Computed values

Within DFT-PBEsol, h-ScN is found to have a volume of 13.2 Å³ per atom. Measurements on ScN (Fm-3m) find a volume of 11.46 Å³/atom (diffraction).

Within DFT-PBE, B1 HfC (-3% axial strain in the [001] direction) is found to have a volume of 12.3 Å³ per atom.

3C-SiC (space group F-43m) (+3% biaxial strain in the (110) plane) was studied in PET-OMat-S (machine-learned potential), where its volume equals 11.0 Å³ per atom. Measurements on unstrained SiC (F-43m) find a volume of 10.35 Å³/atom (diffraction).

Within DFT-PBEsol, PbTiO3 (space group P4mm) (at 4 GPa) is found to have a volume of 12.0 Å³ per atom. Measurements on PbTiO3 (P4mm) at ambient pressure find a volume of 12.66 Å³/atom (90 K, diffraction).

AlN was studied in PET-OMat-S (machine-learned potential), where its volume equals 10.6 Å³ per atom. As measured, AlN (P63mc) has a volume of 10.43 Å³/atom (diffraction).

Within DFT (LDA), ScCu2Si2 (space group I4/mmm) is found to have a volume of 13.8 Å³ per atom.

stishovite (SiO2) (space group P42/mnm) (-2.4% uniaxial strain along [110]) was studied in non-SCC DFTB (tight binding), where its volume equals 7.4 Å³ per atom. Experiment gives unstrained SiO2 (P42/mnm) a volume of 7.75 Å³/atom (diffraction).

In2NSb (space group P-4m2) was studied in TPSS, where its volume equals 24.4 Å³ per atom.

Within DFT-PBEsol, Tc (space group Fm-3m) is found to have a volume of 14.1 Å³ per atom. Experiment gives Tc (P63/mmc) a volume of 14.30 Å³/atom (diffraction).

Within DFT-PBEsol, MoP (space group P-6m2) (-0.5% uniaxial strain along [11-20]) is found to have a volume of 14.1 Å³ per atom. As measured, unstrained MoP (P-6m2) has a volume of 14.35 Å³/atom (diffraction).

BaMg4 (space group I4/mmm) was studied in DFT (r2SCAN), where its volume equals 32.2 Å³ per atom.

Within PET-OMat-S (machine-learned potential), B2 ZrRu (pressurized to 2 GPa) is found to have a volume of 17.3 Å³ per atom. In experiments on ZrRu (Pm-3m) at ambient pressure, the volume is 17.21 Å³/atom (diffraction).

ferroelectric LiNbO3 (space group R3c) was studied in DFT-PBEsol, where its volume equals 10.5 Å³ per atom. As measured, it has a volume of 10.61 Å³/atom (293 K, diffraction).

Within DFT (r2SCAN), WSiC2 (space group P3m1) is found to have a volume of 11.6 Å³ per atom.

Within RPBE, Mg2SSe (space group P3m1) is found to have a volume of 25.7 Å³ per atom.

AuCu3-type YIn3 (space group Pm-3m) was studied in PET-MAD-S 1.6 (machine-learned potential), where its volume equals 24.5 Å³ per atom. In the lab, it shows a volume of 24.33 Å³/atom (diffraction).

Within CHGNet 0.3.0 (machine-learned potential), Pt2Si (space group I4/mmm) (+1.5% axial strain in the [100] direction) is found to have a volume of 15.8 Å³ per atom. In experiments on unstrained Pt2Si (I4/mmm), the volume is 15.49 Å³/atom (diffraction).

cubic perovskite LiBaF3 was studied in PET-MAD-S 1.6 (machine-learned potential), where its volume equals 12.6 Å³ per atom.

Within optB88-vdW, L12 LuAl3 is found to have a volume of 18.4 Å³ per atom.

Within PET-OMAD-S (machine-learned potential), half-Heusler TiPtSn (space group F-43m) is found to have a volume of 19.4 Å³ per atom. In experiments on TiPtSn (F-43m), the volume is 19.48 Å³/atom (diffraction).

Within PBE+D4, c-BAs (+3% (001) biaxial strain) is found to have a volume of 14.2 Å³ per atom. As measured, unstrained BAs (F-43m) has a volume of 13.63 Å³/atom (diffraction).

Within DFT-PBE, VAl2 (space group P6/mmm) is found to have a volume of 14.9 Å³ per atom.

rock-salt RbI (space group Fm-3m) was studied in DFT (r2SCAN), where its volume equals 50.8 Å³ per atom. Measurements on it find a volume of 49.21 Å³/atom (diffraction).

zinc-blende CdS (space group F-43m) (+2.4% axial strain in the [111] direction) was studied in Stillinger-Weber (force field), where its volume equals 25.2 Å³ per atom. Experimentally, unstrained CdS (F-43m) has a volume of 24.81 Å³/atom (diffraction).